Calculated properties

ordered W0.5Mo0.5S2 [Amm2, No. 38] was studied in r2SCAN+rVV10, where its cell volume per atom equals 18.4 Å³/atom.

In experiments on GeO2 (P42/mnm), the volume is 9.26 Å³/atom (diffraction). GeO2 [P21] was studied in GGA-PBEsol (remark: doubtful), where its cell volume per atom equals 16.3 Å³/atom.